Computed values

* Zn2WTi5 (I4/mmm): vdW-DF3-opt1 volume 15.5 Å³/atom
* PtS (P4_2/mmc), P = 9 GPa: r2SCAN meta-GGA volume 17.6 Å³/atom [experiment: PtS (P42/mmc) at ambient pressure: volume 18.36 Å³/atom (diffraction)]
* TiPdCuGa (F-43m): MACE-MPA-0 (machine-learned potential) volume 14.6 Å³/atom
* Rb3BAs2 (C2/c), P = 1.5 GPa: DFT (PBEsol) volume 31.1 Å³/atom [experiment: Rb3BAs2 (C2/c) at ambient pressure: volume 34.62 Å³/atom (diffraction)]
* Sn4PbMgSe6 (P2/m): r2SCAN meta-GGA volume 26.7 Å³/atom
* Zn5Be3S8 (P3m1): r2SCAN meta-GGA volume 17.7 Å³/atom
* ZrCa6Se8 (Fm-3m), -1.2% equibiaxial strain in (111): r2SCAN meta-GGA volume 26.8 Å³/atom
* ordered ZrS0.5Se0.5Te (P3m1), uniaxially strained by -0.5% along [11-20]: r2SCAN+D3(BJ) volume 27.4 Å³/atom
* ZnCu2SiS4 (Pmn2_1), -1.5% equibiaxial strain in (001): DFT (PBEsol) volume 17.2 Å³/atom [experiment: unstrained ZnCu2SiS4 (Pmn21): volume 18.26 Å³/atom (296 K, diffraction)]
* ordered Nb0.5Ta0.5C (R-3m): DFT (PBEsol) volume 11.0 Å³/atom
* hexagonal close-packed Ru, uniaxially strained by -3% along [11-20]: GFN1-xTB (tight binding) volume 13.8 Å³/atom [experiment: unstrained Ru (P63/mmc): volume 13.57 Å³/atom (diffraction)]
* CrNi5 (P-62m): HSE06 hybrid DFT (remark: doubtful) volume 11.7 Å³/atom